Computed values

## BaMn2Sb2 [I4/mmm], +1% uniaxial strain along [100]
HSE06 results
remark: not the ground state
calculated band gap: 0.00 eV
measured: unstrained BaMn2Sb2 (tetragonal ThCr2Si2-type, I4/mmm): band gap = 0.41 eV (four-probe electrical resistivity)

## hexagonal TlYSSe [No. 187], -1.2% [0001] uniaxial strain
PBEsol results
calculated band gap: 1.09 eV

## trigonal Ga3Ag2 [No. 164]
PBEsol results
calculated band gap: 0.00 eV

## tetragonal Fe2CaSi2 [No. 139], +1% [100] uniaxial strain
LDA results
calculated band gap: 0.00 eV

## V2Ta [P-3m1]
HISS+SOC results
calculated band gap: 0.00 eV
measured: V2Ta (C-15, Fd-3m): band gap = 0 eV (a metal, no gap)

## rhombohedral SnPb3MgS5 [No. 160], -3.6% [0001] uniaxial strain
PBE0-1/3 results
calculated band gap: 1.49 eV

## monoclinic VMg3O4 [No. 13]
HISS results
calculated band gap: 4.74 eV

## CuZnBi [Cmcm]
LDA results
calculated band gap: 0.00 eV

## trigonal ZnBa2H6 [No. 164]
WC+SOC results
calculated band gap: 1.27 eV

## AgHg2GaTe4 [I-42m], +2.4% biaxial strain in the (001) plane, other dimensions held
BEEF-vdW results
calculated band gap: 0.00 eV

## triclinic Ca2As3PN8 [No. 1]
BEEF-vdW results
calculated band gap: 2.23 eV

## trigonal In6P3AsSb2 [No. 156]
SG4 results
calculated band gap: 0.00 eV

## trigonal NbTaHfC3 [No. 156], ε_biax = +1.2% in the (11-20) plane
HSE06 results
calculated band gap: 0.00 eV

## tetragonal AuPt2Sc3 [No. 123]
HSE06 results
calculated band gap: 0.00 eV

## orthorhombic IrNiRu2Sr2As4 [No. 21], ε_biax = -3.6% in the (010) plane
HSE06 results
calculated band gap: 0.00 eV

## Mo3Ir [Pm-3n], at 5 GPa
BEEF-vdW results
calculated band gap: 0.00 eV
measured: Mo3Ir (Pm-3n) at ambient pressure: band gap = 0 eV (a metal, no gap)

## RbMgInCl6 [P312]
DD-PBE0 results
calculated band gap: 7.31 eV

## rhombohedral platinum disulfide [No. 166]
HSE06+D3(BJ) results
calculated band gap: 1.18 eV
measured: PtS2 (P-3m1): band gap = 0.95 eV

## monoclinic ordered ZnSiSb1.5As0.5 [No. 5]
MGGAC results
calculated band gap: 1.37 eV

## trigonal TaZr2SiC4 [No. 156], ε_biax = +1.5% in the (11-20) plane
HSE06 results
calculated band gap: 0.00 eV

## rhombohedral Zn3Ca2Si [No. 166]
PBEsol results
calculated band gap: 0.00 eV

## tetragonal MnFeLaSi2 [No. 119]
SCAN results
calculated band gap: 0.00 eV

## rhombohedral titanium difluoride [No. 160]
HSE06+D3 results
calculated band gap: 2.23 eV

## cubic ordered LiMg0.5Cd0.5 [No. 225]
HSE12s results
calculated band gap: 0.00 eV